Computed values

Calculations on Ag2CuFeO4 (No. 10) with r2SCAN+U (remark: without scattering by spins) yield a lattice thermal conductivity along a at 300 K by the Boltzmann equation in r2SCAN+U of 17.22 W/(m K), a lattice thermal conductivity along b at 300 K by the Boltzmann equation in r2SCAN+U of 17.19 W/(m K), a lattice thermal conductivity along c at 300 K by the Boltzmann equation in r2SCAN+U of 29.49 W/(m K), a lattice thermal conductivity in its best direction at 300 K by the Boltzmann equation in r2SCAN+U of 30.59 W/(m K) and a mean lattice thermal conductivity with one isotope of each element at 300 K by the Boltzmann equation in r2SCAN+U of 21.93 W/(m K).
With r2SCAN, we obtain for HgTi(AsO4)2 (No. 12) a bulk modulus of 49 GPa.
Calculations on Ba3CeS7 (Imm2) with r2SCAN+rVV10 yield a lattice thermal conductivity in its best direction at 300 K by the Boltzmann equation in r2SCAN of 2.67 W/(m K).
Calculations on ZrTe4 (No. 124) with r2SCAN+rVV10 (remark: without scattering by electrons; metallic, and in good metals electrons carry most of the heat; the lattice part leaves out scattering by electrons, so may be too high) yield an electronic thermal conductivity by Wiedemann Franz at 300 K (r2SCAN) of 8.10 W/(m K), a lattice thermal conductivity along a at 300 K by the Boltzmann equation in r2SCAN of 3.82 W/(m K), a lattice thermal conductivity along b at 300 K by the Boltzmann equation in r2SCAN of 3.82 W/(m K), a lattice thermal conductivity along c at 300 K by the Boltzmann equation in r2SCAN of 6.18 W/(m K), a mean lattice thermal conductivity with one isotope of each element at 300 K by the Boltzmann equation in r2SCAN of 4.71 W/(m K) and a lattice thermal conductivity in its best direction at 300 K by the Boltzmann equation in r2SCAN of 6.18 W/(m K).
With Boltzmann equation in PBEsol, we obtain for LuAsO4 (I41/amd) (temperature: 300) a mean lattice thermal conductivity at 300 K by the Boltzmann equation in PBEsol of 9.51 W/(m K), a lattice thermal conductivity in its worst direction at 300 K by the Boltzmann equation in PBEsol of 8.70 W/(m K), a ratio of the best direction's lattice thermal conductivity to the worst's at 300 K by the Boltzmann equation in PBEsol of 1.28, a mean width of the phonons, as a share of their frequency, at 300 K by the Boltzmann equation in PBEsol of 1.56 % and a share of the lattice thermal conductivity that is tunnelling between modes at 300 K by the Boltzmann equation in PBEsol of 3.15 %.
With r2SCANh, we obtain for Al6Ge5 (No. 167) a computed band gap of 1.02 eV.
With HSE06, we obtain for BaTa2V2O11 (R-3m) a computed band gap of 4.11 eV. Experiment gives BaTa2V2O11 (R-3m) a band gap of 2.36 eV (powder, UV-vis diffuse reflectance).
Calculations on Ba5OS4 (No. 79) with rev-vdW-DF2 yield a volume of 30.3 Å³ per atom.
Calculations on Ag3Ge (No. 139) with r2SCAN yield a density of 9.44 g/cm³, an energy above competing phases of 145 meV/atom, a cohesive energy of 2.97 eV/atom and a states at Fermi level of 0.29 per eV per atom.
Calculations on SrGa2As2 (No. 10) with r2SCAN yield a density-of-states mass of the electrons of 0.16 mₑ, a density-of-states mass of the holes of 0.52 mₑ, an electrons' least distance to the next band, among the states near their edge of 0.17 eV, an electron mass in the lightest direction of 0.10 mₑ, an electron mass in the heaviest direction of 0.37 mₑ and a distance from the electrons' edge to the other spin's of 0.00 eV.
Calculations on BiSb3Te6 (No. 160) with Boltzmann equation in r2SCAN+rVV10 yield a share of the lattice thermal conductivity that is tunnelling between modes at 300 K by the Boltzmann equation in r2SCAN of 15.00 %, a mean width of the phonons, as a share of their frequency, at 300 K by the Boltzmann equation in r2SCAN of 3.30 % and a mean lattice thermal conductivity at 300 K by the Boltzmann equation in r2SCAN of 1.25 W/(m K). Measurements on Bi0.5Sb1.5Te3 (alloy, R-3m) find a thermal conductivity of 1 W/(m K) (300 K, less the electrons' part).
With r2SCAN, we obtain for Ba3IrN3 (No. 176) a density of 6.72 g/cm³, an energy above competing phases of 52 meV/atom, a cohesive energy of 4.56 eV/atom and a states at Fermi level of 0.30 per eV per atom.
With r2SCAN+DMFT at 600 K with a fixed double counting, paramagnetic, with an assumed rate for phonons, we obtain for AlB2-type CrB2 (No. 191) a resistivity at 600 K by DMFT of 56 μΩ cm and a Seebeck coefficient at 600 K by DMFT of -0.3 μV/K.
Calculations on LiNiCu3 (No. 63) with r2SCAN yield a width of the hyperbolic range of photon energy of 0.00 eV, a chroma C* of 3, a lightness L* of 84.8, a redness a* of 0.00, a yellowness b* of 3 and a least plasma energy over polarisations of 5.12 eV.
With r2SCAN+rVV10, we obtain for Cs4As3 (No. 63) a density of 4.49 g/cm³, an energy above competing phases of 9 meV/atom and a cohesive energy of 2.36 eV/atom.
Calculations on Zr6CuO (P-1) with r2SCAN yield a volume of 19.2 Å³ per atom.
Calculations on Ag2CuSbTe4 (No. 121) with r2SCAN yield a density of 6.04 g/cm³, an energy above competing phases of 50 meV/atom, a cohesive energy of 2.71 eV/atom and a states at Fermi level of 0.33 per eV per atom.
With full matrix elements in PBEsol, on HSE06's bands, we obtain for Cd2PbSiP4 (No. 82) a hole mobility from full matrix elements of 110 cm²/(V s).
With r2SCAN, from the optical spectrum, we obtain for ScTi9N9 (No. 2) a plasma energy of the free electrons of 3.21 eV.
With r2SCAN, we obtain for the (211) surface of Mo3Ir (Pm-3n) a work function of 4.53 eV.
With r2SCAN, we obtain for Zr5Sb3N (P63/mcm) a magnetic moment of 0.00 μB per atom.
Calculations on ZrCu2Zn (No. 225) with linear response in r2SCAN yield an electron-phonon coupling λ of 0.34.
Calculations on Ni6Si2B (P-62m) with r2SCAN yield a magnetic moment of 0.00 μB per atom.
Calculations on ordered Ba0.75Sr0.25MgF4 (No. 8) with r2SCAN yield a bulk modulus of 65 GPa.